Simulation summary

La4Ti3O12 (R-3), under biaxial strain of +1.6% in the (0001) plane, other dimensions fixed by HSE06 hybrid DFT -> calculated band gap 4.43 eV; vs experimental value: unstrained La4Ti3O12 (R-3): band gap = 3.95 eV (powder, diffuse reflectance onset)
NbMo2C2 (R-3m) by HSE06 hybrid DFT -> calculated band gap 0.00 eV
CrCo2Te4 (C2/m) by r2SCAN meta-GGA -> calculated band gap 0.00 eV
CuBiTe2 (I-42d) by PBEsol+D3(BJ) -> calculated band gap 0.00 eV
LiGe2 (R-3m), +3% uniaxial strain along [0001] by SCAN+rVV10 -> calculated band gap 0.00 eV
Bi (Pnma), started as Pnma by PBEsol+D3(BJ) -> calculated band gap 0.00 eV; vs experimental value: Bi (phase not stated): band gap = 0.8 eV (monolayer, planar honeycomb bonded to SiC(0001), topologically nontrivial gap)
Pb2Ti4O9F2 (C2/m), +1% isotropic strain within the (010) plane by optB88-vdW -> calculated band gap 2.34 eV; vs experimental value: unstrained Pb2Ti4O9F2 (C2/m): band gap = 3.0 eV (powder, UV-visible diffuse reflectance)
Hg3BeTe4 (R3m) by HSE06 hybrid DFT -> calculated band gap 0.44 eV
C18H10F3NO6S4 (P-1), 2 GPa by HSE06+D3(BJ) (remark: doubtful: the cell isn't fully relaxed) -> calculated band gap 1.76 eV
ScTiPd (P-62m), on the lattice of ScTiNi by HSE06 hybrid DFT -> calculated band gap 0.00 eV
Ga3Al3N4P2 (P3m1), uniaxial ε_[11-20] = -4.5%, ε_⊥ = 0 by HSE06 hybrid DFT -> calculated band gap 0.00 eV
C4H10F4GeS2 (P21/c) by HSE06+D3(BJ) -> calculated band gap 5.92 eV
Pb3MgHg2Te6 (Cmmm), 2 GPa by HSE06 hybrid DFT -> calculated band gap 0.00 eV
C6H6F8O6 (C2/c), 3 GPa by DD-r2SCANH -> calculated band gap 9.38 eV
xenon (P6_3/mmc) by DFT-LDA -> calculated band gap 5.81 eV; vs experimental value: Xe (Fm-3m): band gap = 9.3 eV (exciton series limit in absorption and reflection)
TaNb2Mo8 (C2/m) by HSE06 hybrid DFT -> calculated band gap 0.00 eV
LiBi4Nb3O14 (C2/c), shear strain of +3% between the [001] and [010] directions by HSE06 hybrid DFT -> calculated band gap 4.09 eV; vs experimental value: unstrained LiBi4Nb3O14 (C2/c): band gap = 3.0 eV (UV-visible spectra)
C6H5BrN2 (P-1) by rVV10 -> calculated band gap 1.79 eV
Al2F3 (C2/m) by r2SCAN-L -> calculated band gap 0.00 eV
Cs2BaIrO4 (I-4m2) by r2SCAN0 (remark: not the ground state) -> calculated band gap 3.51 eV
BaCuGe2 (R-3m) by DFT (PBEsol) -> calculated band gap 0.00 eV
double perovskite MgLa2GeO6 by GW (G0W0@HSE06) -> calculated band gap 6.74 eV
CoNiP (P4/nmm), -3% isotropic strain within the (100) plane by DFT (PBEsol) -> calculated band gap 0.00 eV
Ru2Pd8Ga (C2/m) by DFT (PBEsol) -> calculated band gap 0.00 eV